ZrNi2 intermetallic (Fd-3m), at 3 GPa | EAM (force field) | volume: 13.2 Å³ per atom [measured: ZrNi2 (Fd-3m) at ambient pressure: volume 13.84 Å³/atom (diffraction)]